DFT results

Formula & Symmetry & System & Method & Remark & Result & lab value \\
\hline
La-Fe-Ga compound LaFe2Ga2 & I4/mmm & - & hybrid DFT (HSE06) & doubtful: the result may have an error that comes from the set-up or the analysis; without LO-TO splitting & maximum zone-center phonon frequency (no LO-TO splitting) 248 cm-1 & - \\
FeSnF6 (iron tin fluoride) & R-3 & - & MS0 & - & net magnetization 0.5 μB/atom & - \\
distrontium silicate & I4/mmm & - & mBJ & - & harmonic mean of the directional hole effective masses 1.409 mₑ & - \\
InGa5N3As3 & P3m1 & - & DFT (r2SCAN) & - & calculated Eg 0.0 eV & - \\
Ba-Cu-Al compound BaCuAl6 & P4/mmm & - & DFT (LDA) & - & density of states within about 0.2 eV of the Fermi energy 0.285 states/eV per atom & - \\
Cd2 Hg2 S1 Se1 Te2 & Pm & - & Stillinger-Weber (force field) & - & bulk modulus B0 49 GPa & - \\
O8 Si1 Sn6 & F-43m & at p = 2.5 GPa & MACE-MPA-0 (machine-learned potential) & - & softest optical mode frequency at q = 0 (negative if unstable) 27.40 cm-1 & - \\
antifluorite dimagnesium silicide & - & ε_biax = +2% in the (001) plane & DFT (r2SCAN) & - & energy relative to the unstrained structure 7.338 meV/atom; average in-plane stress (σxx + σyy)/2 (tensile > 0) 2.695 GPa & - \\
B3 In1 N4 & P-4m2 & - & DFT (PBEsol) & - & second-order elastic constant C33 595.8 GPa; second-order elastic constant C44 166.1 GPa; νH 0.233; polycrystalline P-wave velocity 9.979 km/s; isotropic aggregate VS 5.885 km/s; Debye temperature from elastic constants 982.3 K & - \\
Cr-Pd compound CrPd2 & Fmmm & - & PBEsol+DMFT & - & calculated Eg 0.0 eV & - \\
Ti-Ir-Al compound TiIr2Al & Fm-3m & - & DFT (PBEsol) & - & density of states within about 0.2 eV of the Fermi energy 1.220 states/eV per atom; average vF 2.108 10⁵ m/s & - \\
Mg4 S3 Se2 Zn1 & R3m & ε_biax = -1% in the (0001) plane & DFT (r2SCAN) & - & energy relative to the unstrained structure 1.652 meV/atom; average in-plane stress (σxx + σyy)/2 (tensile > 0) -1.143 GPa & - \\
carborundum & P-6m2 & at p = 4 GPa & r2SCAN0 & - & calculated lowest direct bandgap 3.496 eV & SiC (cubic, F-43m) at ambient pressure: smallest direct gap = 6.0 eV (300 K) \\
HfZrN (hafnium zirconium nitride) & P3m1 & - & hybrid DFT (HSE06) & - & density of states within about 0.2 eV of the Fermi energy 0.591 states/eV per atom; average vF 3.623 10⁵ m/s & - \\
Mg2AgGaTe4 (magnesium silver gallium telluride) & I-42m & +3% [001] uniaxial strain & r2SCAN+SOC & - & average volume per atom 32 Å3/atom & - \\
lanthanum zirconium oxide & C2/m & - & DFT (PBEsol) & - & average volume per atom 18 Å3/atom & La2Zr2O7 (Fd-3m): volume = 14.35 Å³/atom (diffraction) \\